Calculated properties

Compound & Space group & System & observed & Method & Remark & Calculated band gap [eV] \\
\hline
SnMo$_2$CGe$_2$ & P3m1 & - & - & PBE & - & 0.00 \\
ScSbSeSTe & - & sheet & - & LDA & - & 1.33 \\
ordered W$_{0.5}$Mo$_{0.5}$Se$_2$ & P$\bar{6}$m2 & - & W0.5Mo0.5Se2 (monolayer, P63/mmc): optical gap 1.57 eV (monolayer, 300 K, photoluminescence) & GW (G₀W₀@PBE) & doubtful & 1.25 \\
SrCaF4 & R-3m & - & - & HSE06@PBE & - & 9.15 \\
CdMg$_5$Te$_6$ & C2 & under uniaxial strain of +1% in the [010] direction & - & LDA & - & 0.36 \\
ordered Zr$_{0.5}$Hf$_{0.5}$O$_2$ & P4/mmm & at 5 GPa & - & PBEsol & - & 3.34 \\
Ag3Cu2NiSn2 & Pmm2 & -1.5% biaxial strain in the (010) plane, other dimensions held & - & LDA & - & 0.00 \\
LaYAl$_2$O$_6$ & R32 & (0001)-plane biaxial strain: +2.4% & - & GW (G₀W₀@PBEsol) & - & 6.83 \\
ordered Cd$_{0.75}$Zn$_{0.25}$S & P3m1 & (0001)-plane biaxial strain: -1.2% & - & LDA & - & 1.07 \\
ordered Ga$_{0.625}$Al$_{0.375}$N & Cm & Cm-ordered, unlike-pair fraction 50% & - & HSE06@PBE & - & 3.77 \\
ordered Mg$_{0.25}$Cd$_{0.5}$Zn$_{0.25}$S & P3m1 & same cell size and shape as MgCd$_2$ZnSe$_4$ & - & HSE06@PBE & - & 2.24 \\
ordered Hf$_{0.5}$Zr$_{0.25}$Ti$_{0.25}$O$_2$ & P2 & - & - & GW (G₀W₀@PBE) & - & 4.75 \\
hexagonal iron selenide & - & (0001)-plane biaxial strain: +1.5% & - & PBE & - & 0.00 \\
Fe$_2$CoMn$_2$ & I4mm & - & - & PBEsol & - & 0.00 \\
ordered Mg$_{0.5}$Cd$_{0.5}$SnO$_3$ & R3 & at 10 GPa & - & LDA & - & 1.84 \\
ordered Hg$_{0.25}$Cd$_{0.75}$S$_{0.75}$Se$_{0.25}$ & P3m1 & - & - & PBE & - & 0.33 \\
Nb$_2$O$_5$ (niobium pentoxide) & I4/mmm & - & Nb2O5 (phase not stated): band gap 3.4 eV (n-type) & PBE & - & 1.04 \\
calcite-type sodium nitrate & - & - & - & LDA & - & 2.96 \\
InGa2N3 & P63mc & -1% biaxial strain in the (0001) plane & - & HSE06@PBE & - & 1.50 \\
Mo$_3$S$_4$Te$_2$ & - & sheet, uniaxial strain ε$_{xx}$ = +0.8%, x ∥ shortest lattice vector & - & PBE0@PBE & - & 2.73 \\
Ba$_4$PdO$_6$ & R$\bar{3}$c & (10$\bar{1}$0)-plane biaxial strain: +2.4% & - & HSE06@PBE & - & 2.88 \\
W2SeTe3 & P3m1 & -3% uniaxial strain along [1-100] & - & HSE06@PBE & - & 1.14 \\
Pb5SSe4 & I4/mmm & -2.25% biaxial strain in the (110) plane & - & PBEsol & - & 0.00 \\
NbW3S7Se & Pm & +1.5% uniaxial strain along [010], other dimensions held & - & GFN1-xTB (tight binding) & - & 0.00 \\
CuBiO$_3$ & R$\bar{3}$c & - & - & r²SCAN & - & 0.00 \\
In2PAs & P-4m2 & - & - & PBE & - & 0.17 \\
SnFCl & P4/nmm & same cell size and shape as PbFCl & - & HSE06 & - & 3.40 \\
Ti$_2$Mo$_2$CN & Imm2 & - & - & vdW-DF-C09 & - & 0.00 \\
Sn$_3$Si$_4$Ge$_7$ & R3m & (0001)-plane biaxial strain: +0.8% & - & PBE & - & 0.00 \\
Ba2BiTaS6 & Fm-3m & - & - & HSE06@PBE & - & 2.08 \\
orthorhombic antimony trioxide & Pccn & (001)-plane biaxial strain: +1.5% & unstrained Sb2O3 (orthorhombic, Pccn): optical gap 3.3 eV & HSE06@PBE & - & 3.03 \\
TaSiAs & P4/nmm & - & - & r²SCAN & - & 0.00 \\